Simulation summary

DFT (PBEsol) gives the (010) surface of GaAl3N2P2 in Cm (5.2 Å film) an ionization potential of 5.4 eV.
r2SCAN meta-GGA predicts that Ti3Pt2NiGe3 in Imm2, No. 44 has a computed smallest direct gap of 0.993 eV.
HSE06 hybrid DFT predicts that a W-for-Pd substitution in kotulskite (PdTe) in P63/mmc, No. 194 (1 in 16) has a density of states within about 0.4 eV of the Fermi level of 0.483 states/eV per atom.
DFT (PBEsol) gives RhNi2Al3(110) in P4/mmm, No. 123 (12.3 Å film) a surface energy of 1.9 J/m2.
DFT-LDA gives a neutral missing Ni atom in MgRuNiGa in F-43m, No. 216 (32-atom cell, from the pure elements) (remark: doubtful: it includes the strain energy of another functional's geometry) a formation energy of 1.2 eV.
r2SCAN meta-GGA predicts that Ti2TaGe2 in P4/mbm, No. 127 has a density of states within about 0.4 eV of the Fermi level of 0.453 states/eV per atom, a shear modulus (Hill average) of 98.42 GPa, a Young's modulus (Hill average) of 245.8 GPa, an elastic constant C11 of 318.5 GPa, an elastic constant C12 of 111.5 GPa and an elastic constant C13 of 105.3 GPa.
rVV10 gives Se substituting for Ag in AgNCO in P21/m (1 in 8) a net spin moment of the cell of 1 μB and a largest spin moment on one atom of 0.300 μB.
HSE06 hybrid DFT gives Mg3ZnO4(100) in Imm2, No. 44 (5.2 Å film) an ionization potential of 6.1 eV.
Experiment gives ZnMoO4 (P2/c) an optical gap of 3.17 eV (at an unstated temperature, by optical absorption, on a powder of microcrystals). r2SCAN meta-GGA gives a Rh-for-Zn substitution in beta-ZnMoO4 (1 in 4) a computed widest gap near the Fermi level of 0.937 eV and a computed gap between filled and empty levels of 0.000 eV.
PET-MAD-S 1.6 (machine-learned potential) gives orthorhombic InS in Pnnm, No. 58 a bulk modulus of 31 GPa.
BEEF-vdW predicts that a Hg-for-Ga substitution in ScCu9Ga2 in C2/m, No. 12 (1 in 6) has a density of states within about 0.4 eV of the Fermi level of 0.462 states/eV per atom.
r2SCAN meta-GGA gives the (100) surface of CrB-type ScSi in Cmcm (4.0 Å film) a density of states within about 0.2 eV of the Fermi level of 0.624 states/eV per atom.